Formula & Symmetry & Functional & Remark & Mean atomic volume [Å^3/atom] & experimental value \\
\hline
Bi1 Er1 Pd1 & F$\bar{4}$3m, No. 216 & r2SCAN+rVV10 & - & 24.0 & - \\
PdGa & P213 & DFT (PBE) & - & 15.3 & volume 14.68 Å³/atom (295 K, diffraction) \\
B3 Ba6 S12 Sb1 & P2$_1$/c, No. 14 & r2SCAN+D3 & - & 25.4 & volume 25.59 Å³/atom (293 K, diffraction) \\
K2Te & Fm-3m & DFT (PBEsol) & - & 44.1 & volume 46.50 Å³/atom (diffraction) \\
Pb3O4 & P42/mbc & r2SCAN+D3 & - & 18.4 & volume 18.20 Å³/atom (293 K, diffraction) \\
C1 Cu1 N1 S1 & Pbca, No. 61 & LAK & - & 16.9 & volume 16.53 Å³/atom (diffraction) \\
Fe1 La4 Sb2 Se10 & Pbcm, No. 57 & revPBE+D3 & D3 may have made this false & 24.4 & volume 25.19 Å³/atom (293 K, diffraction) \\
Lu & P63/mmc & vdW-DF-cx & - & 27.6 & volume 29.50 Å³/atom (diffraction) \\
Ce1 Pt1 & Cmcm, No. 63 & optB86b-vdW & - & 23.1 & volume 23.78 Å³/atom (diffraction) \\
B2 YAu & Pm-3m & RPBE & - & 24.1 & volume 22.54 Å³/atom (diffraction) \\
Pd1 Zr1 & Cmcm, No. 63 & optB88-vdW & - & 19.2 & - \\
Nb2 S11 Tl4 & P$\bar{1}$, No. 2 & optB88-vdW & - & 26.1 & volume 25.44 Å³/atom (diffraction) \\